Compound; Space group; System; experiment; Functional; Remark; Result
C7H13Cl2N; P2_12_12_1, no. 19; at 0.5 gigapascals; C7H13Cl2N (P212121) at ambient pressure: volume 9.96 Å³/atom (293 K, diffraction); r²SCAN+D3(BJ)-ATM; -; average volume per atom 8.9 Å³/atom
NaLaZr2O6 (sodium lanthanum zirconium oxide); P4/mmm, no. 123; -; -; MACE-MPA-0 (machine-learned potential); -; "elastic constant C44 46.95 GPa; ν_H 0.317; isotropic aggregate V_P 7.130 km s⁻¹; polycrystalline transverse sound velocity 3.690 km s⁻¹; elastic Debye temperature θ_D 505.9 K"
Mn3Ag2; I4/mmm; -; -; PET-OMat-S (machine-learned potential); without LO-TO splitting; maximum zone-center phonon frequency (no LO-TO splitting) 230 cm^-1
Al2Ga2N3P; R3m, no. 160; -; -; DFT-PBEsol; -; computed band-gap energy 0.00 eV
IrGe (iridium germanide); P6_3/mmc, no. 194; -; -; DFT-HSE06; -; bulk elastic modulus 213 GPa
NiO; R-3m; -0.75% uniaxial strain along [1-100]; unstrained NiO (rocksalt, Fm-3m): hole mass 6 m_e; TM; doubtful; directionally averaged hole effective mass (harmonic mean) 0.919 m_0
LiLuRhSb (lithium lutetium rhodium antimonide); F-43m, no. 216; -; -; HISS; -; "computed minimum direct energy gap 1.355 eV; directionally averaged hole effective mass (harmonic mean) 0.197 m_0"
intermetallic VZnGa2; I-4m2, no. 119; under uniaxial strain of +1.2% in the [001] direction; -; vdW-DF3-opt2; -; computed band-gap energy 0.00 eV